DFT results

At the DFT (r2SCAN) level, Pd7Se2 (P21/c) shows a calculated band gap of 0.0 eV. At the PBE+U level, HfO8Ti3 (Cmmm, #65) shows a calculated band gap of 2.2 eV. At the r²SCANh level, HfKLaO6Ti (Pmm2, #25) shows a calculated band gap of 3.5 eV. According to DFT-LDA, GeSi7VW3 (I4mm, #107) has a calculated band gap of 0.0 eV. According to hybrid DFT (HSE06), Ge3S4Sn (Pm, #6) (remark: doubtful) has a calculated band gap of 0.5 eV. When Ge0.75Sn0.25S (Pnma) is measured, the band gap is 1.4 eV (nanostructure, diffuse reflectance). According to SCAN, GeSbScTe4 (Cmme, #67) has a calculated band gap of 0.0 eV. At the GLLB-SC level, cubic perovskite O3SrZr shows a calculated band gap of 6.4 eV. At the DFT (PBE) level, KLuO6Sn2 (P4/mmm, #123) shows a calculated band gap of 1.5 eV. According to SCAN, rutile-type F2Mn ((001) biaxial strain, ε∥ = +3.6%, ε⊥ = 0) (remark: not the ground state) has a calculated band gap of 1.7 eV. In the lab, unstrained F2Mn (rutile, P42/mnm) shows a band gap of 9.0 eV. According to PBE+D3(BJ), Mo2NbS8W (Cm, #8) (at 4.5 GPa) has a calculated band gap of 0.0 eV. According to HSE06@PBE, Ba2Hf3O9Sr (P-3m1, #164) has a calculated band gap of 5.4 eV. At the HSE03 level, GaP (P-6m2, #187) shows a calculated band gap of 0.0 eV. When GaP (sphalerite, F-43m) is measured, the band gap is 2.24 eV (298 K). At the PBE0@PBE level, a two-dimensional crystal of ClNZr shows a calculated band gap of 3.8 eV. According to DFT-LDA, HfO8Si2Zr (Imm2, #44) has a calculated band gap of 2.9 eV. At the DFT (PBE) level, HfReS2Se2 (P-6m2) (+3.6% biaxial strain in the (0001) plane) shows a calculated band gap of 0.0 eV. At the DFT (PBE) level, rhombohedral Sb (R-3m, #166) (biaxially strained by -1.5% in the (10-10) plane) shows a calculated band gap of 0.0 eV. Experiment gives unstrained Sb (amorphous) a band gap of 0.1 eV. According to LAK, Ba3HfTi2O9 (P4mm) has a calculated band gap of 2.2 eV. According to DFT (PBEsol), MoP (P-6m2) (-2.4% uniaxial strain along [0001]) has a calculated band gap of 0.0 eV. As measured, unstrained MoP (P-6m2) has a band gap of 0 eV (a metal, no gap). At the GW (G₀W₀@PBE) level, CsPbCl3 (R3m) shows a calculated band gap of 3.3 eV. At the BLYP level, CoO2Zn (Cm, #8) (biaxially strained by -3% in the (001) plane) shows a calculated band gap of 0.0 eV. At the rev-vdW-DF2 level, AgCuMg (Imma, #74) shows a calculated band gap of 0.0 eV. At the DFT (PBE) level, AsHg6P (P-6m2, #187) shows a calculated band gap of 0.0 eV. According to GFN1-xTB (tight binding), MoSSe3W (P3m1, #156) (biaxially strained by -0.75% in the (0001) plane) has a calculated band gap of 1.3 eV. According to hybrid DFT (HSE06), CuPt-ordered AsIn2P has a calculated band gap of 0.9 eV. At the PBE+D3(BJ) level, Na2BiSbO6 (R3) shows a calculated band gap of 1.7 eV. At the HSE06@PBE level, HfO6Sr2Zr (P4/mbm, #127) shows a calculated band gap of 5.6 eV. At the DFT (PBEsol) level, Hf3P2S3 (P-62m) (+1.2% uniaxial strain along [11-20]) shows a calculated band gap of 0.0 eV. According to DFT-LDA, CuGaSe2 (Pmn21, #31) (biaxially strained by +2% in the (100) plane) has a calculated band gap of 0.0 eV. In the lab, unstrained CuGaSe2 (I-42d) shows a band gap of 1.68 eV (bulk). According to revPBE, fluorite-type NiSi2 has a calculated band gap of 0.0 eV. At the DFT (r2SCAN) level, cubic AgCl6Cs2Sb (biaxially strained by -1% in the (110) plane) shows a calculated band gap of 1.5 eV. According to rSCAN, Bi2FeO6Ti (Amm2, #38) has a calculated band gap of 0.3 eV. According to r²SCANh, Cl8ScTa (P2, #3) (+6.75% shear deformation between [010] and [100]) has a calculated band gap of 3.0 eV.